Calculated properties

crystal & space group & system & theory & atomic volume [Å^3/atom] & lab value \\
\hline
In$_{3}$Al$_{2}$N$_{5}$ & #44 & - & MACE-MPA-0 (machine-learned potential) & 14 & - \\
PtCoSi & #216 & - & DFT (PBEsol) & 13 & - \\
CaCdZnO$_{3}$ & #156 & ε$_{biax}$ = -3% in the (0001) plane & DFT (PBEsol) & 15 & - \\
CoAl$_{7}$ & #10 & ε$_{biax}$ = +3% in the (001) plane & PET-OMAD-S (machine-learned potential) & 15 & - \\
CdZn2S2Se & P3m1 & -2.4% biaxial strain in the (0001) plane & Stillinger-Weber (force field) & 22 & - \\
LaZn2 & Imma & - & DFT (r2SCAN) & 22 & volume 23.00 Å³/atom (diffraction) \\
PtCu$_{3}$ & #221 & - & MEAM (force field) & 13 & - \\
CuMnSb & #119 & ε$_{biax}$ = +0.75% in the (110) plane & MACE-MPA-0 (machine-learned potential) & 19 & - \\